DFT results

formula & space group & case & theory & volume [Å³ per atom] & measured \\
\hline
rubidium hydride & P6₃/mmc & - & MS2 & 32.7 & RbH (Fm-3m): volume 27.35 Å³/atom (298 K, diffraction) \\
Fe₂PtPdNi₄ & Amm2 & -1% strain applied along the [001] axis & EAM (force field) & 11.9 & - \\
Na3LiNb4O12 & C2 & +1.5% biaxial strain in the (001) plane & PET-MAD-S 1.6 (machine-learned potential) & 13.7 & - \\
gamma-Cu3Sn & Fm-3m & - & GGA-PBEsol & 13.9 & Cu3Sn (Cmcm): volume 14.28 Å³/atom (293 K, diffraction) \\
ordered HgS₀.₈Te₀.₂ & I4̄m2 & biaxially strained by +3% in the (100) plane & Stillinger-Weber (force field) & 27.3 & - \\
ordered AlP₀.₅As₀.₅ & Pm & -0.8% strain applied along the [010] axis & PET-OMat-S+D3(BJ) (machine-learned potential) & 21.4 & - \\
rock-salt ZnO & Fm-3m & +1.6% biaxial strain in the (001) plane & PBE+D3(BJ) & 10.1 & unstrained ZnO (P63mc): volume 11.80 Å³/atom (diffraction) \\
SrCaTa2O6 & Amm2 & - & GGA-PBE & 12.5 & - \\
rhombohedral lanthanum chromite & - & +1.5% strain applied along the [0001] axis & MACE-MPA-0 (machine-learned potential) & 12.4 & unstrained LaCrO3 (R-3c): volume 11.79 Å³/atom (diffraction) \\
Mo₂CrN₃ & P3̄m1 & 1.5 GPa & GGA-PBEsol & 9.4 & - \\
TaSbS8 & P422 & - & GGA-PBE & 22.2 & - \\
KLiO & F4̄3m & - & r²SCAN & 16.3 & - \\